Simulation summary

formula  symmetry  system  functional  remark  result  expt.
wurtzite boron monophosphide (10-10)  -  5.5 Å thick layer  WC  -  calculated minimum direct energy gap 1.738 eV  BP (F-43m): smallest direct gap 4.25 eV (film, photo- and electroreflectance)
orthorhombic Al4P3Sb  Amm2  neutral antimony antisite on the aluminum site (SbAl) (next to 2 P and 2 Sb), 32-atom host supercell  HSE06 hybrid DFT  -  calculated gap between the highest occupied and lowest unoccupied levels 0.000 eV  -
orthorhombic MgZnO2 (010)  Pmc2_1  17.0 Å thick layer  HSE06@PBE  -  calculated E_g 3.67 eV  MgZnO2 (alloy, P63mc): band gap 4.5 eV (film)
monoclinic hafnium titanate (001)  P2/c  7.7 Å thick layer  DFT (PBE)  -  calculated minimum direct energy gap 2.357 eV  -
monoclinic titanium orthosilicate  P2  neutral vacant titanium site (VTi) (site 2 of 2), 36-atom host supercell  HSE03  -  calculated gap between the highest occupied and lowest unoccupied levels 1.938 eV; total spin magnetic moment of the cell 4 μB; maximum site-projected spin moment 0.750 μB  -
HfSnSe2Te2  -  sheet  DFT (PBE)  -  workfunction 5.48 eV  -
orthorhombic TaMo2  Cmcm  -  WC  doubtful: it includes the strain energy of another functional's geometry  enthalpy of formation -0.16 eV atom⁻¹  -
Ta2VC3  I4/mmm  (110) surface, 6.6 Å film  DFT (PBE)  -  near-Fermi-level density of states (DOS, window half-width ≈ 0.2 eV) 0.536 states/eV per atom  -